Simulation summary

tetragonal ordered CdSe0.5S0.5 (P-4m2) by HSE (remark: doubtful: it includes the strain energy of another functional's geometry) → mixing enthalpy with respect to F-43m CdS and F-43m CdSe 5.991 meV atom⁻¹
fcc copper, -2.25% (001) biaxial strain by LDA → V/N 11 Å^3/atom [experiment: unstrained Cu (Fm-3m): volume = 11.81 Å³/atom (diffraction)]